rev-vdW-DF2 gives S1 Se1 Si1 (Pbcm, #57) (67% unlike-species pairs, Pbcm ordering) an energy relative to the Pbcm order with 33% unlike pairs of 2.117 meV/atom.
r²SCAN predicts that monoclinic tungsten trioxide (P2_1/c, #14) (+4.5% shear, axes [010] and [001]) has a hole mass (harmonic mean over directions) of 2.271 m_e, an energy relative to the unstrained cell of 3.720 meV/atom and a shear stress of 1.578 GPa.
PBEsol+SOC gives YMnCoGe2 (I-4m2) a density of states within about 0.2 eV of the Fermi level of 0.973 states/eV per atom, a largest spin moment on one atom of 2.311 μB and a largest orbital moment on one atom, in size of 0.015 μB.
r²SCAN predicts that Ba1 O6 Pb1 Zr2 (Amm2, #38) (lattice parameters set to BaPbTi2O6 values) (remark: doubtful) has a mean electron effective mass of 0.62 m_e.
GGA-PBEsol predicts that Sc3Au2Zn2In2 (Cm) has a lowest optical phonon at the zone centre (negative if imaginary) of 51.21 cm⁻¹.
HSE06 gives Ag1 Au1 La2 Mg4 (Amm2, #38) (67% unlike-species pairs, Amm2 ordering) a calculated band gap of 0.00 eV.
r2SCAN+D4 gives C2H5F6N2Sb (P2_1/c, #14) a formation energy of -1.28 eV/atom.
r²SCAN gives Zr2Pt6B (Fm-3m) a volume of 15.7 Å³/atom.
r²SCAN gives AgAlS2 (Pna21) (+3% uniaxial strain along [001]) an energy relative to the unstrained cell of 5.082 meV/atom and a uniaxial stress, positive in tension of 2.611 GPa.
LDA predicts that SnPt2O6 (C2/m) has a calculated band gap of 1.46 eV.
DD-RSH-CAM gives high-pressure clinoenstatite (magnesium metasilicate) (C2/c, #15) (+1% biaxial strain parallel to (100)) a calculated smallest direct gap of 8.985 eV and a median energy of the optical transitions of 17.26 eV. Measurements on unstrained MgSiO3 (enstatite, Pbca) find a band gap of 8.8 eV (300 K, normal-incidence specular reflectance).
HSE06 gives Ga2 Pt4 Sc1 Ta1 (P-6m2, #187) (P = 9 GPa) a calculated band gap of 0.00 eV.
HSE06 gives Ca1 Cd1 O6 W1 Zn1 (R3, #146) a formation energy of -2.05 eV/atom.
r²SCAN predicts that Al1 Ga1 Zn2 (C2/m, #12) (-1.2% biaxial strain parallel to (001)) has a lattice constant a of 8.994 Å, a lattice constant b of 2.781 Å, a lattice constant c of 4.983 Å, a density of 6.189 g/cm³, a mean distance to the nearest neighbour of 2.714 Å and a shortest distance from Al to its first shell of neighbours of 2.706 Å.
GGA-PBEsol gives Pt1 U1 (Cmcm, #63) (+1.2% biaxial strain parallel to (001)) a strain normal to the (001) plane of -1.755 %.
r²SCAN predicts that N5 Nb2 Ta2 V1 (P-6m2, #187) (-3% biaxial strain parallel to (0001)) has a lattice constant a of 2.828 Å, a lattice constant c of 14.33 Å, a density of 11.19 g/cm³, a mean distance to the nearest neighbour of 2.161 Å, a shortest distance from V to its first shell of neighbours of 2.090 Å and a longest distance from V to its first shell of neighbours of 2.090 Å.
r2SCAN+rVV10 predicts that Br1 N1 Pb1 Sr1 (R3m, #160) has a volume of 24.1 Å³/atom.
AM05 gives Ni3In (P63/mmc) a density of states within about 0.2 eV of the Fermi level of 1.144 states/eV per atom, a spin polarisation near the Fermi level of -38.78 % and a largest spin moment on one atom of 0.178 μB.
HSE06 gives Mg4 Pd1 Zn2 (R-3m, #166) (lattice parameters set to Mg4PdAu2 values) a density of states within about 0.2 eV of the Fermi level of 0.279 states/eV per atom.
HSE12 predicts that Co1 In3 Pd4 (P2/m, #10) (+0.8% biaxial strain parallel to (001)) has a calculated band gap of 0.00 eV.
r2SCAN+D3(BJ) predicts that yttrium oxychloride (R-3m, #166) has a volume of 19.2 Å³/atom. Measurements on YOCl (P4/nmm) find a volume of 16.75 Å³/atom (diffraction).
HSE06 predicts that Cd1 Cl3 (C2, #5) (remark: doubtful: it includes the strain energy of another functional's geometry) has a formation energy of -0.81 eV/atom.
r²SCAN gives Mn1 Os1 Ta2 (P4/mmm, #123) a volume of 15.1 Å³/atom.
WC predicts that O6 Sc1 Y3 (R-3, #148) (remark: doubtful) has a hole mass (harmonic mean over directions) of 1.449 m_e.
GGA-PBEsol predicts that O1 Pb5 Se5 (C2/m, #12) has a volume of 26.7 Å³/atom.
HLE17 gives Al5 As4 In1 P2 (P3m1, #156) an onset of strong absorption (10 per μm) of 2.876 eV, a reflectance at 589 nm of 25.74 %, a refractive index at 589 nm of 3.057, an extinction coefficient at 589 nm of 0.088, a refractive index at 193 nm of 1.843 and an extinction coefficient at 193 nm of 2.608.
GGA-PBEsol gives Al1 Ga1 O2 Sc6 (Fmmm, #69) a density of states within about 0.2 eV of the Fermi level of 0.573 states/eV per atom.
HSE06 predicts that Ti5CrSn2O (Cm) has a calculated band gap of 0.00 eV.
HSE06+D3 predicts that C2H8FN4O4P (Cc, #9) (-1% strain applied along the [001] axis) has a lattice constant a of 6.573 Å, a lattice constant b of 6.979 Å, a lattice constant c of 16.17 Å, a density of 1.823 g/cm³, a mean distance to the nearest neighbour of 1.151 Å and a shortest distance from F to its first shell of neighbours of 1.572 Å. Experiment gives C2H8FN4O4P (Cc) a = 6.657, b = 6.995, c = 16.288 Å (single crystal, 119.8 K, single-crystal X-ray diffraction, on the paper's own axes).
r²SCAN predicts that Co5 Fe1 Ga2 (I4/mmm, #139) (-1% strain applied along the [100] axis) has a net magnetic moment of 1.32 μB/atom.
PET-OMat-S (machine-learned potential) predicts that δ-SnAu has a shear modulus (Hill average) of 19.23 GPa, a Young's modulus (Hill average) of 52.64 GPa, an elastic constant C11 of 84.11 GPa, an elastic constant C12 of 56.48 GPa, an elastic constant C13 of 50.04 GPa and an elastic constant C33 of 127.1 GPa. As measured, it has a Young's modulus of 87 GPa (nanoindentation).
r²SCAN gives Sr2FeAsO6 (I4/m) (spins alternating (001) planes) an onset of strong absorption (10 per μm) of 2.420 eV, a reflectance at 589 nm of 22.98 %, a refractive index at 589 nm of 2.838, an extinction coefficient at 589 nm of 0.094, a refractive index at 193 nm of 1.707 and an extinction coefficient at 193 nm of 0.374.